Calculated properties

With rigid-ion Morse (force field), we obtain for MgZnO2 (P3m1) (P = 5 GPa) an average volume per atom of 11.5 Å³ per atom.

With r²SCAN, we obtain for Na2Li2TeSe3 (P3m1) (at 0.5 GPa) an average volume per atom of 23.5 Å³ per atom.

With DFT-LDA, we obtain for InAl3O6 (R-3) (R-3 atomic arrangement with 12% mixed pairs) a calculated energy gap of 3.29 eV.

Calculations on Pb2TiSnO6 (P4/mmm) with DFT-LDA yield a hole eff. mass (directional harmonic avg.) of 0.476 m_0.

With rev-vdW-DF2, we obtain for VMoN2 (R-3m) (with the lattice vectors of TaMoN2) a D(E) averaged from about 0.2 eV below to about 0.2 eV above E_F of 0.996 states/eV per atom, a Fermi-surface average of v_F of 2.792 10⁵ m/s, an electron spin polarization in an energy window around E_F of 44.58 % and a largest on-site spin moment of 1.407 Bohr magnetons.

Calculations on Ni4Mg3Si3 (Pm) with SevenNet-0 (machine-learned potential) yield a G_VRH of 38.11 GPa and a Young's modulus E in the Hill approximation of 102.2 GPa.

With GGA-PBE, we obtain for ScAlN2 (P3m1) (P = 5 GPa) a hole eff. mass (directional harmonic avg.) of 2.147 m_0.

With PET-MAD-S 1.6 (machine-learned potential), we obtain for ε-Ag3Sn (Pmmn) (+4.5% biaxial strain in the (010) plane) an average volume per atom of 19.7 Å³ per atom. When unstrained Ag3Sn (Pmmn) is measured, the volume is 18.49 Å³/atom (diffraction).

With TPSS, we obtain for Zn2LaTaN4 (I-4m2) (P = 6 GPa) a D(E) averaged from about 0.2 eV below to about 0.2 eV above E_F of 0.019 states/eV per atom.

Calculations on a freestanding sheet of WMoTe4 with HSE06@PBE yield an ionization potential of 4.87 eV.

Calculations on W3CrFe8 (P3m1) with GGA-PBE (remark: doubtful) yield an average volume per atom of 12.0 Å³ per atom.

With vdW-DF-cx, we obtain for rock-salt lanthanum arsenide (Fm-3m) (+4.5% biaxial (001) strain at constant perpendicular cell length) an energy relative to the unstrained structure of 58.31 meV atom⁻¹ and an average in-plane stress (tensile positive) of 6.317 GPa.

With SCAN, we obtain for Mo3SnTe8 (Pmm2) a D(E) averaged from about 0.4 eV below to about 0.4 eV above E_F of 0.359 states/eV per atom.

Calculations on TiSiP2I2 (Pm) (P = 0.5 GPa) with rev-vdW-DF2 yield a D(E) averaged from about 0.2 eV below to about 0.2 eV above E_F of 0.320 states/eV per atom.

With BLYP, we obtain for L12-ordered Fe3Pt (remark: doubtful: it includes the strain energy of another functional's geometry) a ΔH_f of -0.03 eV per atom.

Calculations on Fe2OSe (R-3m) with GGA-PBE yield a D(E) averaged from about 0.2 eV below to about 0.2 eV above E_F of 0.867 states/eV per atom, a Fermi-surface average of v_F of 2.346 10⁵ m/s, an electron spin polarization in an energy window around E_F of -37.93 % and a largest on-site spin moment of 2.935 Bohr magnetons.